Simulation summary

magnesium hexafluorostannate (space group R-3) by DFT-PBE -> formation energy -2.9 eV per atom
aluminium oxyhydroxide (space group R3m) by optB86b-vdW -> formation energy -2.4 eV per atom [observed: AlO(OH) (boehmite): formation enthalpy -996.1 kJ/mol (298 K, recommended value)]
K9C4N11 (space group P1) by DFT-r2SCAN -> formation energy -0.5 eV per atom
GaFeF6 (space group Imma) by PBE+U -> formation energy -2.8 eV per atom
MgHAsO4 (space group P2/c) by r²SCAN+D3 -> formation energy -1.8 eV per atom
ZnCuO2 (space group P4_2/mmc) by DFT-r2SCAN -> formation energy -1.1 eV per atom
InPt2Lu (space group Fm-3m) by DFT-r2SCAN -> formation energy -1.0 eV per atom
vanadium(III) oxide (space group P-1) by r²SCAN+U -> formation energy -2.5 eV per atom [observed: V2O3 (R-3c): formation enthalpy -1219 kJ/mol, or -2.526 eV/atom (298 K, Kubaschewski thermochemical tables)]
PtLuAs (space group P6_3/mmc) by DFT-PBE -> formation energy -1.1 eV per atom
Y2GeS4 (space group Fd-3m) by DFT-r2SCAN -> formation energy -1.7 eV per atom
Ruddlesden–Popper Ti2Sr3O7 by DFT-PBE -> formation energy -3.1 eV per atom
MoP2O8 (space group C2) by r²SCAN+U -> formation energy -2.2 eV per atom